- ordered PbTe0.5S0.5 (P4/mmm, no. 123), +5.4% shear strain between [110] and [001]: DFT (PBE) (remark: without LO-TO splitting) top optical phonon 89 cm⁻¹
- Y3InS3Se3 (R3m): PET-OMAD-S+D3(BJ) (machine-learned potential) (remark: without LO-TO splitting) top optical phonon 292 cm⁻¹
- ScPb2TaO6 (Pmm2): SevenNet-0 (machine-learned potential) (remark: without LO-TO splitting) top optical phonon 718 cm⁻¹ [measured: ScPb2TaO6 (Fm-3m): highest zone-centre phonon 830 cm⁻¹ (Raman scattering)]
- tin dioxide (P6_222, no. 180): DFT (PBEsol) (remark: without LO-TO splitting) top optical phonon 880 cm⁻¹ [measured: SnO2 (rutile, P42/mnm): highest zone-centre phonon 782 cm⁻¹ (single crystal, B2g)]